PBEsol gives Al2CS (P-4m2) a V/N of 15.2 Å³ per atom.
HSE06 gives ordered Ba₀.₅Sr₀.₅CaSi (Pmn2₁) a computed energy band gap of 0.77 eV.
MACE-MPA-0 (machine-learned potential) gives BeAg₂SnTe₄ (I4̄) a Voigt–Reuss–Hill shear modulus of 14.02 GPa, a polycrystalline Young's modulus (Hill) of 37.70 GPa, a C11 of 51.39 GPa, a C12 of 34.78 GPa, a C13 of 34.95 GPa and a C33 of 50.92 GPa.
HSE06+D3 gives Ca4Cl3FAt4 (I-42m) a computed minimum direct energy gap of 3.964 eV.
PBEsol gives B-type yttrium sesquioxide (applied [100]–[010] shear of +2.25%) a lowest optical-branch frequency at the BZ center (negative for an imaginary mode) of 89.97 cm⁻¹, an ε∞ (isotropic average) of 4.412 and a n_avg (long-wavelength limit, mean over directions) of 2.101. In experiments on unstrained Y2O3 (B-type, C2/m), the refractive index is 1.97 (at 589 nm, only one index listed). In experiments on unstrained Y2O3 (Ia-3), the electronic permittivity is 3.64.
r2SCAN gives FrKF₂ (R3̄m) (biaxial ε∥ = -2.4%, (0001) plane) (remark: without LO-TO splitting) a maximum zone-center phonon frequency (no LO-TO splitting) of 252 cm⁻¹.
HSE06 predicts that Al₃BAs₄ (Amm2) has a computed energy band gap of 1.18 eV.
HSE06 predicts that InAlSb2 (R3m) (+1.5% biaxial strain in the (0001) plane, other dimensions held) has a computed minimum direct energy gap of 0.894 eV.
BEEF-vdW gives RbMgAsCl₆ (P312) a V/N of 30.8 Å³ per atom.
HLE17 predicts that AgGaP2Se2S4 (P1) has an electron effective mass m* of 0.39 m0.
PBEsol+DMFT predicts that FeCo₄Mn (P3m1) has a largest long-lived d-shell local moment in the paramagnetic state of 2.430 μ_B and a largest instantaneous d-shell moment m_inst of 3.016 μ_B.
PBEsol predicts that ScHfNbO6 (P-31c) has a V/N of 11.9 Å³ per atom.
PBEsol gives Sc₂NO (R3̄m) a ρ(300 K) of 10.3 μΩ cm.
MACE-MPA-0 (machine-learned potential) gives ordered Ta₀.₅Nb₀.₅C (P6̄m2) a bulk modulus of 285 GPa.
mBEEF gives ordered YZrIr₂Al₀.₅Ga₀.₅ (C222) a V/N of 19.5 Å³ per atom.
r2SCAN gives RhPdCuAl (F4̄3m) (under 3 GPa) a length of lattice vector a of 5.927 Å, a ρ of 9.567 g cm⁻³, a nearest-neighbor distance averaged over all atoms of 2.566 Å, a minimum distance from Cu to its nearest neighbors of 2.566 Å, a maximum first-shell bond length around copper of 2.566 Å and a dilatation ΔV/V of -1.471 %.
PBEsol predicts that CuAgHgGeS₃Te (P1) has a bulk modulus of 60 GPa.
HSE06 gives tetragonal yttrium disilicide a density of states within about 0.2 eV of the Fermi energy of 0.271 states/eV per atom.
PBEsol predicts that Sc₂AlF₉ (P3̄m1) (biaxial ε∥ = -0.8%, (0001) plane) has a V/N of 14.5 Å³ per atom.
r2SCAN gives TiZrTaSe₆ (P3m1) (remark: doubtful: it includes the strain energy of another functional's geometry) a heat of formation of -1.23 eV/atom.
BLYP gives A15 V₃Pb a computed energy band gap of 0.00 eV. In experiments on V3Pb (Pm-3n), the band gap is 0 eV (A15, a metal, no gap).
GW (G₀W₀@r2SCAN) gives Na4CuI5 (Immm) a computed energy band gap of 3.24 eV.
r2SCAN+SOC predicts that CsCuC2 (P4/mmm) has a V/N of 28.2 Å³ per atom.
PBEsol predicts that hexagonal zinc telluride (P6₃mc) (biaxial ε∥ = +1.5%, (101̄0) plane) has a V/N of 28.4 Å³ per atom. In the lab, unstrained ZnTe (P63mc) shows a volume of 27.59 Å³/atom (diffraction).